Simulation summary

Ba3Rh2In2 (space group C2/m)
functional: r²SCAN+rVV10
mean atomic volume: 33.7 Å^3/atom

Zn8Se7S (space group F-43m)
functional: HSE06
mean atomic volume: 22.7 Å^3/atom

V4Ga2O11 (space group P-1)
functional: r²SCAN+U
mean atomic volume: 10.0 Å^3/atom

Sn4Ni2Co (space group C2/m)
functional: PBEsol
mean atomic volume: 17.4 Å^3/atom

chalcopyrite GaCuS2 (space group I-42d)
functional: r²SCAN0
mean atomic volume: 18.6 Å^3/atom
expt.: volume 18.75 Å³/atom (diffraction)

Zn5Se4S (space group R3m)
functional: r²SCAN+rVV10
mean atomic volume: 21.9 Å^3/atom

InPtTb (space group P-62m)
functional: r2SCAN
mean atomic volume: 21.7 Å^3/atom

CdBeSe2 (space group I-42d)
functional: r2SCAN
mean atomic volume: 22.2 Å^3/atom